DFT (LDA) predicts that AgCuAl (space group F-43m) (on the lattice of RuCuAl) has a mean density of states in a window of roughly ±0.2 eV centred on EF of 0.347 states/eV per atom and a mean Fermi velocity ⟨vF⟩ of 12.20 10⁵ m/s.
HSE06@PBE gives ordered Cd0.5Zn0.5S (space group P-4m2) (biaxial ε∥ = -2.4%, (001) plane) a computed VBM–CBM gap of 2.5 eV.
DFT-r2SCAN predicts that hcp Lu has a Debye temperature derived from elastic moduli of 186.9 K. In experiments on Lu (P63/mmc), the Debye temperature is 183.2 K (0 K, calorimetric).
vdW-DF-C09 predicts that GeN2Zn (space group R-3m) (biaxial ε∥ = -0.5%, (0001) plane) has a computed smallest valence-to-conduction band gap at the same k-point of 1.074 eV. Experimentally, unstrained GeN2Zn (Pna21) has a band gap of 3.2 eV (powder, diffuse reflectance at room temperature).
DFT-HSE06 gives AlInO3 (space group R3m) (biaxial ε∥ = +2.4%, (0001) plane) a computed smallest valence-to-conduction band gap at the same k-point of 3.894 eV.
PBE+D3(BJ) predicts that berndtite (S2Sn) (space group P-3m1) (biaxial ε∥ = +1%, (0001) plane) has a relative change in the (0001) interplanar spacing of -0.966 %.
DFT-r2SCAN gives CuIrMoW (space group Pmm2) a Poisson's ratio νH in the Hill approximation of 0.330, an isotropic aggregate VP of 5.309 km s⁻¹, a polycrystalline shear wave velocity of 2.676 km s⁻¹ and a Debye temperature derived from elastic moduli of 368.1 K.
GW (G0W0@PBE) predicts that c-BN (biaxial ε∥ = +1%, (110) plane) has a computed smallest valence-to-conduction band gap at the same k-point of 10.72 eV. Experiment gives BN (hexagonal (layered), P63/mmc) a smallest direct gap of 6.42 eV (film, 300 K, photocurrent excitation spectroscopy).
DFT-PBE gives ordered In0.5Al0.5P (space group P-4m2) (uniaxial strain ε = -1.6% along [110]) a strain energy per atom of 1.345 meV atom⁻¹ and a tension-positive uniaxial stress of -1.080 GPa.
r²SCAN+rVV10 predicts that zinc-blende ZnS (space group F-43m) has a computed VBM–CBM gap of 2.7 eV. In the lab, ZnS (F-43m) shows a band gap of 3.7 eV (sphalerite, 0 K).
r²SCAN+D3(BJ) predicts that rock-salt ClK (space group Fm-3m) (8 GPa) has a hole conductivity effective mass (directional harmonic mean) of 1.235 m₀.
DFT-PBEsol gives HgS3Zn2 (space group I-4m2) a cell volume per atom of 21 Å³/atom.
PBEsol on HSE06 bands+SOC predicts that Mg2Si (space group Fm-3m) (uniaxial strain ε = -1.5% along [001]) has an isotropically averaged electron mobility μe at 300 K of 588.6 cm² V⁻¹ s⁻¹, an electron mobility μe in the loading direction at T = 300 K of 373.4 cm² V⁻¹ s⁻¹, a μn (⊥ stress, avg., 300 K) of 696.2 cm² V⁻¹ s⁻¹, a p-type carrier mobility at 300 K (orientational average) of 186.4 cm² V⁻¹ s⁻¹, a hole mobility along the stress direction at 300 K of 197.4 cm² V⁻¹ s⁻¹ and a 300 K mobility of holes averaged over directions perpendicular to the stress of 180.9 cm² V⁻¹ s⁻¹. In the lab, unstrained Mg2Si (Fm-3m) shows an electron mobility of 400 cm²/(V s) (298 K) and a hole mobility of 65 cm²/(V s) (300 K, Hall mobility).
DFT-PBEsol gives AlNaSi (space group P4/nmm) a single-crystal elastic constant C33 of 67.01 GPa, a single-crystal elastic constant C44 of 23.67 GPa, a Poisson's ratio νH in the Hill approximation of 0.293, an isotropic aggregate VP of 5.767 km s⁻¹, a polycrystalline shear wave velocity of 3.122 km s⁻¹ and a Debye temperature derived from elastic moduli of 379.2 K. In experiments on it, the Debye temperature is 385 K (tetragonal anti-PbFCl type, calorimetric, low-temperature heat capacity).
DFT-PBEsol predicts that 2H-LiNbS2 (space group P63/mmc) (-1% uniaxial strain along [0001]) has a lowest optical-branch frequency at the BZ center (negative for an imaginary mode) of 64.21 cm⁻¹, a Tr(κL)/3 at 300 K of 16.10 W m⁻¹ K⁻¹, a basal-plane (⊥ c) lattice thermal conductivity at T = 300 K of 21.83 W m⁻¹ K⁻¹, a c-axis lattice thermal conductivity at 300 K of 4.630 W m⁻¹ K⁻¹ and a mean κ_lat of the monoisotopic crystal at T = 300 K of 16.39 W m⁻¹ K⁻¹.
DFT-r2SCAN predicts that AlNi (space group P-6m2) (same cell size and shape as TiAl) has a magnetization M of 0.0 Bohr magnetons per atom.
DFT-PBEsol predicts that CMoTi (space group I41md) has a cell length a of 4.218 Å, a c of 8.510 Å, a ρ_calc of 6.836 g/cm3 and an average nearest-neighbor distance of 2.033 Å.
AM05+SOC predicts that HfPtSi (space group F-43m) (+2.4% biaxial strain in the (001) plane) has a cell volume per atom of 19 Å³/atom. Experiment gives unstrained HfPtSi (Pnma) a volume of 15.91 Å³/atom (diffraction).
PET-MAD-S 1.6 (machine-learned potential) gives C2MoV (space group R-3m) a VRH shear modulus G of 146.2 GPa, a polycrystalline Young's modulus (Hill) of 370.3 GPa, a single-crystal elastic constant C11 of 442.4 GPa, a single-crystal elastic constant C12 of 150.2 GPa, a single-crystal elastic constant C13 of 192.4 GPa and a single-crystal elastic constant C33 of 419.0 GPa.
DFT-PBE gives Li2SiN2 (space group I4/mmm) (on the lattice of Li2CN2) an electron effective mass m* of 0.42 m₀.
DFT-PBEsol predicts that half-Heusler AsLiMg (20 GPa) (remark: without LO-TO splitting) has a highest Γ-point phonon frequency of 450 cm⁻¹.
DFT-PBE predicts that geikielite (MgO3Ti) (space group R-3) has a cell volume per atom of 11 Å³/atom. In the lab, MgO3Ti (R-3) shows a volume of 10.26 Å³/atom (diffraction).
HSE06@PBE predicts that CsF3Hg (space group Pm-3m) (same cell size and shape as CsCdF3) has a computed smallest valence-to-conduction band gap at the same k-point of 5.492 eV.
DFT-PBEsol predicts that In3GaAs4 (space group P-4m2) (on the lattice of In3GaP4) (remark: doubtful: the gap is so narrow that the bands may be inverted) has a hole conductivity effective mass (directional harmonic mean) of 0.055 m₀.
DFT (LDA) gives AlNTi2 (space group P63/mmc) (biaxial ε∥ = +1%, (0001) plane) a computed VBM–CBM gap of 0.0 eV. Experimentally, unstrained AlNTi2 (MAX phase, P63/mmc) has a band gap of 0 eV (a metal, no gap).
DFT-PBEsol gives chalcopyrite N2NaP (biaxial ε∥ = +1.5%, (001) plane) a relative change in the (001) interplanar spacing of -1.777 %.
DFT-PBEsol gives Cu2La (space group P6/mmm) (uniaxial strain ε = +2.4% along [0001]) a bulk resistivity at room temperature of 17 μΩ-cm.
MEAM (force field) predicts that MoSi2-type PdTi2 (biaxial ε∥ = +0.75%, (001) plane) (remark: doubtful: it relaxed to a cell whose proportions differ from the given one's by over 8%; without LO-TO splitting) has a highest Γ-point phonon frequency of 265 cm⁻¹.
PBEsol+D3(BJ) predicts that zinc-blende AlP (space group F-43m) has a computed VBM–CBM gap of 1.4 eV. In experiments on it, the band gap is 2.45 eV (300 K).
MACE-MPA-0 (machine-learned potential) predicts that In2AlAs2Sb (space group I-4m2) has a VRH shear modulus G of 22.61 GPa, a polycrystalline Young's modulus (Hill) of 59.43 GPa, a single-crystal elastic constant C11 of 87.14 GPa, a single-crystal elastic constant C12 of 25.95 GPa, a single-crystal elastic constant C13 of 45.15 GPa and a single-crystal elastic constant C33 of 72.86 GPa.
DFT-PBEsol gives AsNaZn (space group P4/nmm) a lowest optical-branch frequency at the BZ center (negative for an imaginary mode) of 59.25 cm⁻¹, a Tr(κL)/3 at 300 K of 2.557 W m⁻¹ K⁻¹, a basal-plane (⊥ c) lattice thermal conductivity at T = 300 K of 3.056 W m⁻¹ K⁻¹, a c-axis lattice thermal conductivity at 300 K of 1.560 W m⁻¹ K⁻¹ and a mean κ_lat of the monoisotopic crystal at T = 300 K of 2.569 W m⁻¹ K⁻¹.
DFT-PBE gives zinc-blende GaAs (space group F-43m) a hole conductivity effective mass (directional harmonic mean) of 0.068 m₀. As measured, it has a hole mass of 0.5 m_e (averaged).